DFT results

hafnium nickel silicide (Hf3Ni2Si4) (#12) by optB88-vdW => DOS within ~0.4 eV of EF 0.370 states/eV per atom
CuN3C3H4Cl (#2), point defect Cu_i[0], 24-atom cell by HSE06+D3(BJ) => calculated largest gap near EF 1.460 eV, calculated E_gap (HOMO-LUMO) 1.314 eV, total magnetic moment per cell 1 μB, largest local spin magnetic moment μ_spin 0.266 μB
YPtZnAl2 (I4mm) by GGA-PBEsol (remark: without LO-TO splitting) => highest optical phonon frequency at Γ 336 cm⁻¹
NbSe2Br2 (#12), point defect Te_Se (site 1 of 2), 1 in 20 by rVV10 => substitutional energy 0.5 eV
Ca2Rh intermetallic (#140), (101) facet, 6.9 Å film by r²SCAN => calculated bandgap energy 0.0 eV
HgAg2SiS3Te (010) (#8), 7.9 Å film by HSE => average nearest-neighbour interatomic distance 2.315 angstrom, film thickness (nucleus to nucleus) 7.712 angstrom, minimum nearest-neighbour distance 2.055 angstrom
PtAl5 intermetallic (#140), point defect Au_Pt, 1 in 4 by r²SCAN (remark: doubtful) => DOS within ~0.4 eV of EF 0.207 states/eV per atom
hafnium zirconium nitride (Hf3Zr4N7) (#146), point defect v_Zr[0] (site 2 of 2), 28-atom cell, from the pure elements by mBEEF (remark: doubtful: it includes the strain energy of another functional's geometry) => energy of formation 1.7 eV
antifluorite Mg2Si, point defect Cr_Mg, 1 in 32 by r²SCAN+rVV10 => total magnetic moment per cell 4.004 μB, largest local spin magnetic moment μ_spin 3.821 μB
strontium bismuth oxide (SrBi2O6) (#162), point defect Nb_Bi, 16.7% Nb by r²SCAN => strong-absorption onset (α = 10 μm⁻¹) 2.809 eV, reflectance (589 nm) 16.31 %, index of refraction at 589 nm 2.355, k at 589 nm 0.021, k at 193 nm 0.650
lithium ruthenium hydride (Li4RuH6) (#167), point defect v_H[0], 44-atom cell, from the pure elements by HSE => energy of formation 1.7 eV
Sc2NiAl (P4/mmm), (110) surface, 11.3 Å film by HSEsol => electron work function 3.8 eV
PdCuZnAl intermetallic (#99), (110) facet, 8.6 Å film by LDA => calculated bandgap energy 0.0 eV
alpha-GeTe, point defect Zn_Ge, 1 in 16 by GGA-PBEsol => substitutional energy 0.0 eV
Y3MnAl3Ge2 (P-62m), neutral Y vacancy, 27-atom cell, from the pure elements by PET-OMat-S (machine-learned potential) (remark: not the ground state) => energy of formation 3.3 eV
PtCoGe, (010) film, about 9 Å thick (on the ordered crystal's own axes), with Ni for the outermost Co by HISS (remark: doubtful) => electron work function 5.0 eV
Ba3Y4O9 (R3), La substituting for Ba (site 3 of 3), 11.1% La by revM06 => calculated largest gap near EF 4.385 eV, calculated E_gap (HOMO-LUMO) 1.717 eV, total magnetic moment per cell 1 μB, largest local spin magnetic moment μ_spin 0.051 μB; vs measured: undoped Ba3Y4O9 (R3): band gap = 5.59 eV (powder, diffuse reflectance)
calcium copper arsenide (CaCu4As2) (#166), point defect Hg_Cu (next to 4 As and 6 Cu), 1 in 16 by r²SCAN+SOC (remark: doubtful: it includes the strain energy of another functional's geometry) => substitutional energy 1.2 eV
Ag2Cu3 intermetallic (#166), (10-11) facet, 9.4 Å film by r²SCAN+D4 => calculated bandgap energy 0.0 eV
TaRu3 intermetallic, (0001) film, about 9 Å thick, with Al for the outermost Ru by LDA => electron work function 4.5 eV
Pd2Au8Ag intermetallic (#12), (001) facet, 12.3 Å film by r²SCAN => surface energy per unit area 1.3 J m-2
KCrS2 (R3m), neutral K interstitial, 28-atom cell by GGA-PBEsol => calculated largest gap near EF 0.827 eV, calculated E_gap (HOMO-LUMO) 0.000 eV
La2NiS (Cmcm), neutral S interstitial, 32-atom cell, from the pure elements by PET-MAD-S 1.6 (machine-learned potential) => energy of formation -3.3 eV
Pt4Pd4Zn intermetallic (#139), (110) facet, 17.4 Å film by r²SCAN => surface energy per unit area 1.8 J m-2